Calculated properties

HSE06 hybrid DFT run on TiTaGaC (P-3m1), +1.5% biaxial strain in the (0001) plane (remark: without LO-TO splitting) finished: highest optical phonon frequency at Γ = 688 cm-1
DFT (PBEsol) run on CaCu2InS4 (I-42m) finished: calculated electronic band gap = 0.00 eV
PET-OMat-S (machine-learned potential) run on BaHBrCl (Pm) finished: isotropic aggregate V_S = 1.432 km s⁻¹, elastic Debye temperature θ_D = 158.1 K
v2-sregTM run on Na2RbGd3S6 (C2/m) finished: magnetization M = 1.75 Bohr magnetons per atom
GW (G0W0 from r2SCAN) run on CaPb3Ga4O10 (P1) finished: calculated electronic band gap = 2.94 eV
DFT (PBEsol) run on GaIr3Sc2 (R-3m), lattice parameters set to Y2Ir3Ga values finished: out-of-plane (c-axis) ρλ product = 8.548 10⁻¹⁶ Ω m²
HSE06 hybrid DFT run on Pd2LaMgLi (I-4m2), [100] axis strained by +1.6%, remaining dimensions unchanged finished: calculated electronic band gap = 0.00 eV
DFT (PBEsol) run on PtPdB2 (I-4m2), at p = 4.5 GPa finished: average volume per atom = 13.1 Å^3/atom
r2SCAN+D3(BJ) run on BaCu2O2 (I41/amd) finished: average volume per atom = 16.2 Å^3/atom [observed: volume 16.48 Å³/atom (diffraction)]
PBEsol+DMFT run on Ni2B (I4/mcm) finished: calculated electronic band gap = 0.00 eV [observed: band gap 0 eV (metallic, no gap)]
HSE06 hybrid DFT run on BaCdB2O5 (C2), on the lattice of BaMgB2O5 finished: calculated minimum direct band gap = 5.007 eV
revPBE0 run on Ba4PI4Br (C2/m), ε_biax = +0.8% in the (100) plane finished: calculated electronic band gap = 3.21 eV
SevenNet-0 (machine-learned potential) run on AgAuZrMg (F-43m) (remark: without LO-TO splitting) finished: highest optical phonon frequency at Γ = 218 cm-1
TM run on Cd2ZnMg2O5 (Imm2) finished: average volume per atom = 13.5 Å^3/atom
HSE06 hybrid DFT run on NiCrP (P-62m) finished: average volume per atom = 12.1 Å^3/atom
r2SCAN+rVV10 run on Al3Zn3Cu3Ni2Co (Cmm2) finished: mean density of states in a window of roughly ±0.4 eV centred on E_F = 0.422 states/eV per atom, NiCuZnAl–CoCuZnAl mixing energy (P4mm endmembers as reference) = 14.69 meV atom⁻¹
DD-RSH-CAM run on ZrHfS4 (C2/c) finished: calculated minimum direct band gap = 2.060 eV
r2SCAN meta-GGA run on Sn2Ge3Se6 (C2) finished: ΔH_f = -0.25 eV atom⁻¹
DFT (PBEsol) run on Ca4TeSe3 (R-3m), lattice parameters set to Sr4TeSe3 values finished: static ε_r = 19.0
DFT-LDA run on Al4InSb5 (I-4m2) finished: ΔH_f = -0.12 eV atom⁻¹
DFT (PBEsol) run on Na2GeN2 (I4/mmm), +1.5% biaxial strain in (100), no Poisson relaxation finished: lowest optical phonon frequency at Γ (imaginary shown as negative) = 98.39 cm-1
HISS run on chalcopyrite ZnGeAs2 finished: calculated electronic band gap = 1.41 eV [observed: band gap 1.15 eV (chalcopyrite, at Γ)]
DFT (PBEsol) run on Cd4SeS2Te (Cm) (remark: doubtful: the gap is so narrow that the bands may be inverted) finished: direction-averaged hole mass m_h (harmonic mean) = 0.153 m_0
DFT (PBEsol) run on In4AuAgCa6 (I4/mmm) finished: lowest optical phonon frequency at Γ (imaginary shown as negative) = 24.19 cm-1